| Crystal | Space group | Case | Functional | Remark | Result |
|---|---|---|---|---|---|
| LaDyAl2O6 | No. 155 | - | hybrid DFT (HSE06) | 4f levels left out | calculated E_g^dir 6.25 eV |
| YAg8Al4 | No. 139 | - | DFT (r2SCAN) | - | bulk elastic modulus 101 GPa |
| Si6Se | No. 63 | - | r2SCAN+rVV10 | - | crystal density 2.77 g/cm³; energy relative to competing phases 33 meV per atom; cohesive energy 4.59 eV per atom |
| BaGdO2F | Imma | - | a calculation of Ce³⁺'s light (PBEsol ΔSCF and a learned potential's force constants) | - | bandwidth of each component of the Ce³⁺ emission doublet at 300 K 501 meV |
| ZnBe3Se4 | No. 6 | - | r2SCAN+rVV10 | - | bulk elastic modulus 77 GPa |
| Ca2MgMoO6 | P21/c | - | DFT (r2SCAN) | - | net magnetic moment μ 0.00 Bohr magnetons per atom |
| brookite titania | No. 61 | - | hybrid DFT (HSE06) | - | net magnetic moment μ 0.00 Bohr magnetons per atom |
| LaNi2Ir3 | No. 191 | - | DFT (r2SCAN) | - | atomic volume 16.2 A^3/atom |
| Cs2Rb6H3O | R-3m | - | r2SCAN+rVV10 | - | formation energy from the elements -0.40 eV per atom |
| InAl2As3 | Cmc21 | - | r2SCAN+rVV10 | - | bulk elastic modulus 71 GPa |
| Al2SbAs | No. 115 | - | r2SCAN+rVV10 | - | bulk elastic modulus 66 GPa |
| La2Ni2Ir(010) | No. 64 | non-spin-polarized | DFT (r2SCAN) | - | work function φ 2.63 eV |
| PbIn6Hf(BO3)8 | No. 148 | Vac_O^× | DFT (r2SCAN) | - | change in total cell magnetization due to one vacancy 0.00 Bohr magnetons |
| Sr2TeF2 | No. 164 | - | hybrid DFT (HSE06) | - | calculated band gap 2.57 eV |
| CdBe4Te5 | No. 36 | - | r2SCAN+rVV10 | - | atomic volume 24.5 A^3/atom |
| Y2Sn2Se5 | P-3m1 | - | r2SCAN+rVV10 | - | formation energy from the elements -1.34 eV per atom |
| Li2Pb2TeSe2 | No. 166 | - | r2SCAN+rVV10 | - | calculated band gap 1.49 eV |
| K2LiLuH6 | No. 225 | - | an estimate of Ce³⁺'s light (PBEsol ΔSCF and a learned potential's force constants, scaled to measurement) | in a strongly distorted host | est. Ce(III) 5d-to-4f transition energy in emission 1.47 eV |
| K5AgPb3I12 | No. 10 | - | HSEsol | - | net magnetic moment μ 0.00 Bohr magnetons per atom |
| Ta3Co2Ga2 | I4/mmm | - | DFT (r2SCAN) | - | bulk elastic modulus 170 GPa |
| BaHfAu2Ga2 | No. 187 | - | r2SCAN+rVV10 | - | net magnetic moment μ 0.00 Bohr magnetons per atom |
| CsSe4S5 | P-1 | - | hybrid DFT (HSE06) | - | calculated band gap 1.97 eV |
| Th4N5 | No. 166 | - | DFT (r2SCAN) | - | atomic volume 17.2 A^3/atom |
| RbInTeSe | No. 69 | - | r2SCAN+rVV10 | - | atomic volume 33.1 A^3/atom |